Within PBEsol, the (001) surface of rock-salt ScC (space group Fm-3m) (18.5 Å film) is found to have a calculated E_gap of 0.00 eV. As measured, bulk ScC (Fm-3m) has a band gap of 0 eV (a metal, no gap).
Within rev-vdW-DF2, an atomically thin sheet of InSbSeTe2 (space group R3m, no. 160) (2 layers) is found to have a calculated E_gap of 0.15 eV.
Within PBEsol, the (10-10) surface of NbReSi (space group P-62m) (17.9 Å film) is found to have a calculated E_gap of 0.00 eV. In experiments on bulk NbReSi (Ima2), the band gap is 0 eV (a metal, no gap).
Within PBE, a (11-20) film of LiGaTe2 (about 11 Å thick (on the ordered crystal's own axes), with S for the outermost Te) is found to have a calculated E_gap of 0.77 eV.
BaSrH3NO6 (space group P-6, no. 174) was studied in rSCAN, where its calculated E_gap equals 3.18 eV.
A (110) slab of Na2PtH6 (space group Fm-3m, no. 225) (5.1 Å film) was studied in HSE06@PBE, where its calculated E_gap equals 5.15 eV.
Within HSE06, Cs4HFI2 (space group Cmmm) is found to have a calculated E_gap of 3.89 eV.
SnPbSSe (space group P3m1) was studied in LDA, where its calculated E_gap equals 0.00 eV.
half-Heusler titanium nickel tin was studied in PBE, where its calculated E_gap equals 0.50 eV.
Within revPBE, the (010) surface of Si2GeSn (space group Cm) (7.7 Å film) is found to have a calculated E_gap of 0.00 eV.
Within HSE06, a (010) slab of silver copper sulfide (space group Cmcm, no. 63) (10.1 Å film) is found to have a calculated E_gap of 1.30 eV. Measurements on bulk AgCuS (room-temperature orthorhombic (beta), Cmc21) find a band gap of 1.25 eV (powder, 300 K, diffuse reflectance).
ordered Ge0.5Si0.5O2 (space group P-421m, no. 113) was studied in HSE06@PBE, where its calculated E_gap equals 4.96 eV.
InTaS2Se2 (space group Pm, no. 6) was studied in HSE06, where its calculated E_gap equals 0.59 eV.
SrCa2F6 (space group I4/mmm, no. 139) was studied in HSE06@PBE, where its calculated E_gap equals 9.25 eV.
Within r2SCAN+D3(BJ), an atomically thin sheet of ordered In0.5Ga0.5Se (space group Cm, no. 8) (2 layers) is found to have a calculated E_gap of 1.66 eV.
Within PBE0@PBE, Bi4S3Se3 (space group Pm) is found to have a calculated E_gap of 2.27 eV.